Simulation summary

Fe3Si (Fm-3m) / PBEsol / atomic volume 10.7 Å3/atom; vs expt.: volume 11.34 Å³/atom (diffraction)